When TiMo₂Ru [F4̄3m, cubic] (under 9 GPa) is calculated with DFT (PBEsol) (remark: without LO-TO splitting), the highest zone-center phonon is 263 cm-1.

We ran DFT (r2SCAN) on HfZrGe₂O₈ [I4̄m2, tetragonal] (remark: without LO-TO splitting) and found that its highest zone-center phonon is 915 cm-1.

We ran DFT (r2SCAN) on ZnGeO₃ [Amm2, orthorhombic] (remark: without LO-TO splitting) and found that its highest zone-center phonon is 848 cm-1.

When CaLa₂TiO₆ [R3̄, rhombohedral] is calculated with DFT (PBEsol) (remark: without LO-TO splitting), the highest zone-center phonon is 684 cm-1.

When Rh₂GaGe [Fm3̄m, cubic] (at the lattice parameters of Co₂GaGe) is calculated with hybrid DFT (HSE06) (remark: without LO-TO splitting), the highest zone-center phonon is 256 cm-1.

We ran DFT (PBEsol) on VGeBi [I4mm, tetragonal] (remark: without LO-TO splitting) and found that its highest zone-center phonon is 246 cm-1.

When β-InCl [Cmcm, orthorhombic] is calculated with DFT (r2SCAN) (remark: without LO-TO splitting), the highest zone-center phonon is 134 cm-1.

We ran hybrid DFT (HSE06) on PbSn4O9 [C2] (remark: without LO-TO splitting) and found that its highest zone-center phonon is 840 cm-1.

When CuAuCdGeS₃Te [P1, triclinic] (under 2 GPa) is calculated with hybrid DFT (HSE06) (remark: without LO-TO splitting), the highest zone-center phonon is 383 cm-1.

When MnRh [Pmma, orthorhombic] is calculated with SevenNet-l3i5 (machine-learned potential) (remark: not the ground state; without LO-TO splitting), the highest zone-center phonon is 322 cm-1.

We ran DFT (PBEsol) on Nb₂Co [I4/mcm, tetragonal] (remark: without LO-TO splitting) and found that its highest zone-center phonon is 322 cm-1.

We ran PET-OMat-S (machine-learned potential) on Mg2InSbO6 [R3] (remark: without LO-TO splitting) and found that its highest zone-center phonon is 655 cm-1.

We ran DFT (PBEsol) on PdNi₂Ge₄ [R3̄m, rhombohedral] (+3% equibiaxial strain in (0001)) (remark: without LO-TO splitting) and found that its highest zone-center phonon is 270 cm-1.

When Zn₂GaAl₃O₈ [R3̄m, rhombohedral] (-1.2% equibiaxial strain in (0001)) is calculated with DFT (PBEsol) (remark: without LO-TO splitting), the highest zone-center phonon is 747 cm-1.

When ScIrCoGa [F4̄3m, cubic] is calculated with BEEF-vdW (remark: without LO-TO splitting), the highest zone-center phonon is 277 cm-1.

When Ti₃Cu₄Sn₂ [P6̄2m, hexagonal] is calculated with MACE-MPA-0 (machine-learned potential) (remark: without LO-TO splitting), the highest zone-center phonon is 234 cm-1.

We ran DFT (PBEsol) on Ba₂CdTeO₆ [R3̄, rhombohedral] (under biaxial strain of +3.6% in the (0001) plane, other dimensions fixed) (remark: without LO-TO splitting) and found that its highest zone-center phonon is 625 cm-1. Experimentally, unstrained Ba2CdTeO6 (Fm-3m) has a highest zone-centre phonon of 745 cm⁻¹ (powder, Raman).

When InGa₃NAs₃ [Pm, monoclinic] (under biaxial strain of +3% in the (010) plane, other dimensions fixed) is calculated with DFT (r2SCAN) (remark: without LO-TO splitting), the highest zone-center phonon is 507 cm-1.

When K₂CaCl₄ [C2/m, monoclinic] (+2% equibiaxial strain in (010)) is calculated with DFT (PBEsol) (remark: without LO-TO splitting), the highest zone-center phonon is 236 cm-1.

When CaAg₂In [Fm3̄m, cubic] is calculated with DFT (r2SCAN) (remark: without LO-TO splitting), the highest zone-center phonon is 198 cm-1.

When TlSbCl₆ [C2/m, monoclinic] is calculated with DFT (r2SCAN) (remark: without LO-TO splitting), the highest zone-center phonon is 345 cm-1.

We ran DFT (r2SCAN) on Al2PAs [P-4m2] (at 4 GPa) (remark: without LO-TO splitting) and found that its highest zone-center phonon is 444 cm-1.

When HfTi2AlB [P4/mmm] is calculated with BEEF-vdW (remark: without LO-TO splitting), the highest zone-center phonon is 686 cm-1.

We ran DFT (r2SCAN) on TiNiGe [P-6m2] (on the lattice of TiIrGe) (remark: without LO-TO splitting) and found that its highest zone-center phonon is 227 cm-1.